Computed values

With DFT-r2SCAN, we obtain for the (11-20) surface of LaIrSn (P-62m) a surface energy of 1.14 J/m2. With DFT-r2SCAN, we obtain for Fe5Al3B2 (P4/mbm) a bulk modulus of 153 GPa. Calculations on tetragonal titanium cobalt silicide Ti₄Co₄Si₇ (I4/mmm) with DFT-r2SCAN yield a net magnetic moment of 0.00 μB/atom. With optB86b-vdW, we obtain for tetragonal gallium bismuth antimonide Ga₂BiSb (I4̄2d) a density of 6.32 g/cm³, an energy above competing phases of 29 meV/atom and a states at Fermi level of 0.04 per eV per atom. Calculations on ScV3O9 (C2/c) with DFT-HSE06 yield a calculated least direct gap of 4.25 eV, a density of 2.62 g/cm³ and an energy above competing phases of -42 meV/atom. With DFT-r2SCAN, we obtain for hexagonal CaGa₂ intermetallic (P6₃/mmc) (spin polarization neglected) a volume of 21.0 Å³/atom. Calculations on orthorhombic ordered MgSe₀.₈S₀.₂ (Immm) with DFT-r2SCAN yield a volume of 19.9 Å³/atom. Calculations on tetragonal pentamolybdenum trisilicide (I4/mcm) with a learned potential, at 300 K with vibrations, on a structure that the potential relaxed and DFT didn't yield a volume at 300 K with vibrations by a learned potential of 14.24 Å³ per atom. Experiment gives it a volume of 14.17 Å³/atom (diffraction). With DFT-r2SCAN, we obtain for cubic ThRu₂ intermetallic (Fd3̄m) a volume of 18.6 Å³/atom. In experiments on it, the volume is 18.67 Å³/atom (diffraction). Calculations on MgIn2N2 (R-3m) with AFQMC on cohesion (with the RPA's size correction) yield a cohesive energy by AFQMC of 3.648 eV per atom and a share of the cohesive energy that comes from correlation of 56 %. Calculations on tetragonal Cu₂AlBS₄ (I4̄) with DFT-r2SCAN yield a formation energy of -0.70 eV/atom. Calculations on orthorhombic HfMnAl intermetallic (Amm2) with PBEsol+DMFT at 600 K with a fixed double counting yield a magnetic ions' share of the states at the poorer edge of the gap by DMFT, taken as 0 if there is no gap or a wide band sets it of 0.00 % and a mean lasting moment of the Mn atoms by DMFT of 1.72 μB.